First-principles data

compound	space group	system	theory	cell volume per atom [A^3/atom]	experiment
C4HN5	P21/c	(010)-plane biaxial strain: +0.8%	r2SCAN+D3(BJ)	12.3	unstrained C4HN5 (P21/c): volume = 12.72 Å³/atom (200 K, diffraction)
Ba2MgNRu	P4/mmm	-	SevenNet-0 (machine-learned potential)	28.9	-
Pt4Sc3Zn2	C2/m	-	vdW-DF	18.1	-
CoZr4N5	I4/m	spins alternating (101) planes	DFT-HSE06	11.6	-
C6VZr5	C2/m	(001)-plane biaxial strain: -1.5%	PET-OMat-S (machine-learned potential)	12.1	-
HfO8TaW2	C2/m	-	DFT-r2SCAN	11.7	-
IrAuS4	P2/m	-	MACE-MPA-0 (machine-learned potential)	19.2	-
CaCu2S2	P-3m1	-	DFT-HSE06	17.5	-
HfSiW	P-62m	-	DFT-r2SCAN	16.4	-
VZrCN	R3m	-	TPSS	10.7	-
CrSn2O6	P42/mnm	-0.8% uniaxial strain along [110]	DFT-PBEsol	11.2	-
PbZn3SSe3	Pmm2	+1.5% uniaxial strain along [010]	DFT-PBEsol	24.7	-
CoF6K2	Fm-3m	-	DFT-r2SCAN	14.8	-
Al2CoPt	P21	-	SevenNet-l3i5 (machine-learned potential)	13.4	-
Sr2Au2Bi	Immm	-	r2SCAN+SOC	28.5	-
B2BaHfO6	R-3	-	MACE-MPA-0+D3(BJ) (machine-learned potential)	13.1	B2BaHfO6 (R3c): volume = 13.00 Å³/atom (295 K, diffraction)
Be2S5Zn3	R3m	uniaxial strain ∥ [0001]: +1.2%	DFT-r2SCAN	17.6	-
Xe	Fm-3m	at 4 GPa	r2SCAN+D3(BJ)	42.1	-
BaMoO6Sb	P-31c	-	PET-OMat-S (machine-learned potential)	16.3	-
BaAg2As2	I4/mmm	-0.8% uniaxial strain along [001]	DFT-PBEsol	22.6	unstrained BaAg2As2 (I4/mmm): volume = 23.02 Å³/atom (295 K, diffraction)
AgAlCuInSe4	I-4	-	HSE03	24.9	-
Ru6Si5W	Cmmm	-	DFT-HSE06	12.8	-
CaZrSiGeO7	P1	-2.4% biaxial strain in the (001) plane	DFT-PBEsol	12.6	-
Al7InN2P6	Pmm2	-	DFT-PBEsol	18.0	-